Simulation summary

* Pb2SSe in I41/amd, (110) surface, 8.5 Å film: HISS+SOC calculated smallest direct gap 1.538 eV [experiment: bulk PbS0.5Se0.5 (alloy, Fm-3m): band gap 0.33 eV (300 K)]
* W2SnS5Te in Cm, sheet, 2 layers: rVV10 calculated smallest direct gap 0.269 eV
* (010)-oriented K5H3F2 surface in C2/m, #12, 7.7-Å-thick slab: hybrid DFT (HSE06) calculated smallest direct gap 3.404 eV
* MgNiO3 in Pnma, #62: r²SCAN+rVV10 calculated smallest direct gap 0.260 eV
* (11-20)-oriented corundum-type gallium(III) oxide surface, 5.0-Å-thick slab: r²SCAN+rVV10 calculated smallest direct gap 2.155 eV [experiment: bulk Ga2O3 (corundum, R-3c): smallest direct gap 5.32 eV]
* mercury sulfide in P42/mnm, #136: HSEsol+SOC calculated smallest direct gap 0.403 eV [experiment: HgS (P3121): band gap 2.0 eV (red form)]
* (100)-oriented RbAgO2 surface in Cmcm, #63, 4.6-Å-thick slab: HISS calculated smallest direct gap 3.967 eV
* Cu2HfSe3 in P21/m, #11, two-dimensional crystal, 2 layers thick: HLE17 calculated smallest direct gap 0.827 eV
* (111)-oriented thallium hexachloroplatinate surface in Fm-3m, #225, 5.6-Å-thick slab: hybrid DFT (HSE06) calculated smallest direct gap 3.220 eV
* tetragonal BaO2 in I4/mmm, (100) surface, 15.1 Å film: HSE12 calculated smallest direct gap 3.625 eV
* (100)-oriented Cd2SnGeAs4 surface in I-42m, #121, 14.7-Å-thick slab: hybrid DFT (HSE06) calculated smallest direct gap 0.410 eV
* (110)-oriented Rb2PdF3Br surface in Amm2, #38, 9.0-Å-thick slab: HISS (remark: doubtful: the cells may differ in a second way, such as a distortion that only some of them made, so their differences needn't come from the stated change) calculated smallest direct gap 3.999 eV
* (10-11)-oriented SrMg2P2O8 surface in P-3, #147, 3.9-Å-thick slab: hybrid DFT (HSE06) calculated smallest direct gap 5.630 eV
* HfTeHI in R3m, #160, two-dimensional crystal, 2 layers thick: TASK calculated smallest direct gap 1.383 eV
* (100)-oriented AgVF6 surface in C2/m, #12, 7.8-Å-thick slab: hybrid DFT (HSE06) calculated smallest direct gap 2.295 eV
* Pt2SSe2Te in P21, #4, two-dimensional crystal, 3 layers thick: HSE12+SOC calculated smallest direct gap 1.736 eV
* (010)-oriented MgAgInSe3 surface in Cm, #8, 8.5-Å-thick slab: HSE12s calculated smallest direct gap 2.469 eV
* (010)-oriented Ga2Al3P3Sb2 surface in Imm2, #44, 10.1-Å-thick slab: DFT (r2SCAN) calculated smallest direct gap 1.073 eV
* Ga3B2P3Sb2 in R3m, (11-20) surface, 5.6 Å film: hybrid DFT (HSE06) calculated smallest direct gap 0.827 eV
* MgZn2S3 in Cmc21, (100) surface, 5.8 Å film: TASK calculated smallest direct gap 4.890 eV
* (100)-oriented In4GaP3As2 surface in Imm2, #44, 6.2-Å-thick slab: hybrid DFT (HSE06) calculated smallest direct gap 1.360 eV
* Ba2AuSb, film with its surfaces parallel to the (110) planes, roughly 12 angstroms thick, using the ordered phase's crystallographic axes, outermost antimony atoms replaced by phosphorus: hybrid DFT (HSE06) calculated smallest direct gap 1.069 eV
* (001)-oriented NaSO4 surface in P-1, #2, 17.3-Å-thick slab: DFT (r2SCAN) calculated smallest direct gap 4.566 eV
* K4AgCl5 in I4, #79: DFT (r2SCAN) calculated smallest direct gap 3.763 eV
* (11-20)-oriented RbCdIrCl6 surface in P312, #149, 9.8-Å-thick slab: DFT-PBEsol calculated smallest direct gap 0.877 eV
* (010)-oriented YSbS3 surface in P21/m, #11, 10.1-Å-thick slab: HISS calculated smallest direct gap 2.458 eV
* (010)-oriented AgBi2O3F surface in P21/m, #11, 5.3-Å-thick slab: DFT (LDA) calculated smallest direct gap 2.016 eV
* ordered PbSe0.4Te0.6 in I4/mmm, #139: HSE12 calculated smallest direct gap 1.020 eV
* (110)-oriented AgInHfS3 surface in Cmcm, #63, 10.5-Å-thick slab: hybrid DFT (HSE06) calculated smallest direct gap 1.491 eV
* (100)-oriented Sr2CdPAs surface in Cmc21, #36, 8.7-Å-thick slab: HISS+SOC calculated smallest direct gap 1.123 eV
* HfSTe in P3m1, #156, two-dimensional crystal, 3 layers thick: DFT (r2SCAN) (remark: doubtful: the gap is so narrow that the bands may be crossed or inverted) calculated smallest direct gap 0.803 eV
* (11-20)-oriented KPtO6I surface in P312, #149, 7.8-Å-thick slab: hybrid DFT (HSE06) calculated smallest direct gap 2.146 eV